| Compound | Symmetry | System | Theory | Volume [Å3/atom] | measured |
|---|---|---|---|---|---|
| N3Ta2V | P-6, No. 174 | - | MACE-MPA-0 (machine-learned potential) | 10 | - |
| TiW | Pm-3m | -2.4% uniaxial strain along [111] | PBEsol | 16 | - |
| Ge2SnV | P-4m2, No. 115 | - | LAK | 28 | - |
| cubic BaTiO3 | Pm-3m | +1.6% biaxial strain in the (001) plane | LDA | 13 | unstrained BaTiO3 (Pm-3m): volume 13.61 Å³/atom (diffraction) |